First-principles data

compound & space group & system & measured & method & remark & result \\
\hline
Mg₆P₃BrCl₂ & R32 & - & - & revPBE & - & harmonic mean of the directional hole effective masses 0.670 m_0 \\
ordered Zr₀.₂₅Ti₀.₇₅N(11-20) surface & R-3m & 7.7 Å film & - & PBE & - & average nearest-neighbor distance 2.047 Å; geometric slab thickness excluding atomic radii 6.242 Å; shortest interatomic distance d_min 1.963 Å \\
Mg₃InPt₄Zn₄ & Pmm2 & - & - & PBEsol & - & heat of formation -0.58 eV per atom \\
CdZn4S4Te & Cm & - & - & Stillinger-Weber (force field) & - & volume per atom 22.6 A^3/atom \\
ordered Zr₀.₅Ti₀.₅Si(100) surface & Pmn2₁ & 3.7 Å film & - & PET-OMAD-S (machine-learned potential) & - & surface energy γ 2.09 J/m² \\
AsFeO₃ & R3m & titanium dopant on an arsenic site (TiAs), 1 in 6 & - & PBE & - & substitution energy -5.03 eV \\
Si7Ge & P-43m & As substituting for Ge, 1 in 4 & - & PET-OMat-S (machine-learned potential) & - & substitution energy 0.24 eV \\
TiTaSi₄(110) surface & F222 & 4.1 Å film & - & PBEsol & - & calculated E_g 0.00 eV \\
β-silicon nitride & P6₃/m & - & Si3N4 (cubic spinel, Fd-3m): band gap 4.8 eV (powder, soft X-ray absorption and emission spectroscopy) & HSE06@PBE & - & calculated minimum direct energy gap 5.917 eV \\
ZrTiN2 & P3m1 & - & - & LAK & - & DOS near E_F (about ±0.4 eV) 0.279 states/eV per atom \\
delta′-dititanium nitride & - & neutral hydrogen interstitial defect (Hᵢ), 30-atom cell & - & PBE & - & max. displacement of host atoms 0.023 Å \\
zinc-blende gallium(III) phosphide(110) surface & F-43m & 9.7 Å film & GaP (F-43m): band gap 2.3 eV (p-type) & HSE06 & - & calculated E_g 1.69 eV \\
MgZrRuGa & F-43m & (110) surface, 6.8 Å film & - & PBE & - & DOS near E_F (about ±0.2 eV) 0.746 states/eV per atom \\
Ta₂NbSi₆ & C222 & - & - & PET-OMat-S (machine-learned potential) & - & volume per atom 14.7 A^3/atom \\
LiCaP & P31m & magnesium dopant on a lithium site (MgLi), 1 in 9 & - & r2SCAN & doubtful & total spin moment m_s of the cell 0.482 Bohr magnetons; largest on-site spin moment 0.021 Bohr magnetons \\
GeIn₂Te₄ & - & neutral tellurium vacancy defect (VTe) (6-fold site) in a sheet, 28-atom cell, from the pure elements & - & r2SCAN & doubtful: the cell's symmetry or starting geometry may have kept it from a lower structure & energy of formation 1.24 eV \\
CrTiHfN₃ & Imm2 & - & - & r2SCAN & - & lattice constant a 3.063 Å; lattice parameter b 4.366 Å; lattice parameter c 9.128 Å; volumetric mass density 8.715 g/cc; average nearest-neighbor distance 2.120 Å; shortest interatomic distance d_min 2.094 Å \\
ordered Cd₀.₅Zn₀.₅Te & P3m1 & aluminum dopant on a zinc site (AlZn), 1 in 9 & - & PBE & - & substitution energy 0.80 eV \\
wurtzite indium(III) phosphide(11-20) surface & - & 6.2 Å film & InP (P63mc): band gap 1.42 eV (nanostructure, 300 K, photoluminescence) & PBE+D4 & - & calculated minimum direct energy gap 1.540 eV \\
BiTaS₄ & Cm & nanosheet, 4 layers & - & PBE+D3(BJ) & - & calculated E_g 0.00 eV \\
SrTi2B2O7 & R32 & - & - & PBEsol & - & volume per atom 15.6 A^3/atom \\
PtNiSi₂ & Pmc2₁ & - & - & PBE & - & DOS near E_F (about ±0.4 eV) 0.294 states/eV per atom \\
tetragonal SrTiO3 & I4/mcm & - & volume 11.84 Å³/atom (diffraction) & r2SCAN & - & volume per atom 12.0 A^3/atom \\
Zn2Mn3O8 & P63mc & Cu substituting for Zn (6-fold site), 1 in 4 & - & PBEsol & - & total spin moment m_s of the cell 17 Bohr magnetons; largest on-site spin moment 2.388 Bohr magnetons \\
BiCuSeO(100) surface & P4/nmm & 4.0 Å film & - & PBEsol & doubtful: it includes the strain energy of another functional's geometry & surface energy γ 0.63 J/m² \\
ordered W₀.₅Mo₀.₅Ge₀.₇₅Si₁.₂₅ & Pm & neutral molybdenum vacancy defect (VMo) (next to 5 Ge and 5 Si), 24-atom cell & - & PBEsol & - & DOS near E_F (about ±0.4 eV) 0.165 states/eV per atom \\
SbNbO4 & Pna21 & neutral Sb vacancy, 48-atom cell, from the pure elements & - & PBEsol & - & energy of formation 5.38 eV \\
ordered Hg₀.₄Mg₀.₆S₀.₈Se₀.₂ & R3m & - & - & HSE06 & - & calculated E_g 1.12 eV \\
MnP₂GeSe₆ & - & neutral antisite selenium on the phosphorus sublattice (SeP) in a sheet, 30-atom cell, from the pure elements & - & SevenNet-0 (machine-learned potential) & - & energy of formation 0.57 eV \\
TiSiC2 & P3m1 & Ta substituting for Ti (site 1 of 2), 1 in 8 & - & SevenNet-0 (machine-learned potential) & - & substitution energy 0.21 eV \\
chromium sulfur bromide (CrSBr) & Pmmn & nanosheet, 2 layers & - & LDA & - & cleaving energy 0.16 J/m² \\
ordered Mo₀.₅W₀.₅STe & - & nanosheet & - & r2SCAN & doubtful & conduction band minimum below the vacuum level 4.78 eV \\